First-principles data

mTASK predicts that InSbS₃Se [#1] has a hole effective mass (harmonic mean over directions) of 1.389 m_0.

TM predicts that PtPd₂Ni₄ [#160] (FM ordering) has a total magnetic moment per atom of 0.54 μ_B/atom.

DFT-r2SCAN gives Ca2Fe2N3 [C2/m] (-0.8% uniaxial strain along [010]) a longest center-to-vertex distance in the N coordination polyhedron of 1.935 Å and a ⟨ε_⊥⟩ of 0.229 %.

PBE0 predicts that Pb2ZrTiO6 [Pmm2] (+1.5% biaxial strain in the (001) plane, other dimensions held) has a calculated bandgap energy of 4.10 eV.

Experiment gives HfO2 (Fm-3m) a volume of 11.15 Å³/atom (diffraction). HSE12 gives cubic hafnium dioxide a volume per atom of 10.7 Å3/atom.

r2SCAN+rVV10 gives RbCuC₂ [#131] an electron effective mass m* of 0.41 m_0.

DFT-r2SCAN gives Mg6GeO8 [Fm-3m] (-1.6% biaxial strain in the (001) plane) a hole effective mass (harmonic mean over directions) of 1.293 m_0, a strain energy of 5.483 meV atom⁻¹ and a ⟨σ_∥⟩ (tension positive) of -5.513 GPa.

r2SCAN+D3(BJ) gives C₁₈H₁₀Cl₂P₂ [#14] (remark: doubtful) a hole effective mass (harmonic mean over directions) of 8.208 m_0.

SevenNet-l3i5 (machine-learned potential) predicts that Ba₂Cu₂BiAs [#187] (at p = 0.5 GPa) has a volume per atom of 28.1 Å3/atom.

DFT-HSE06 predicts that CuInI4 [C2/m] (at 2 GPa) has a calculated minimum direct band gap of 0.710 eV.

EAM (force field) predicts that Ni2Co5Cu [Cmmm] has a volume per atom of 11.2 Å3/atom.

PET-OMat-S (machine-learned potential) predicts that ordered In₀.₅Ga₀.₅S₀.₇₅Te₀.₂₅ [#6] (remark: doubtful: it relaxed to a cell whose proportions differ from the given one's by over 8%; without LO-TO splitting) has a highest Γ-point phonon frequency of 334 cm⁻¹.